Simulation summary

We ran LDA on rocksalt KCl and found that its calculated min. direct gap is 5.11 eV. Experiment gives it a band gap of 8.6 eV (rocksalt, 80 K, direct, Γ15(3/2)-Γ1 interband threshold, optical absorption).
When otavite (CdCO3) (R-3c) is calculated with r²SCAN0, the calculated min. direct gap is 6.86 eV.
When Pb7Bi4Se13 (C2/m) is calculated with HSE06, the calculated min. direct gap is 1.04 eV. When it is measured, the optical gap is 0.23 eV (at an unstated temperature, by diffuse reflectance).
When TlSe-type TlS is calculated with r²SCAN+rVV10, corrected for spin-orbit coupling, the calculated min. direct gap is 0.96 eV. In the lab, TlS (α-NaFeO2 type, R-3m) shows an optical gap of 1.0 eV (normal conditions, approximate, optical absorption).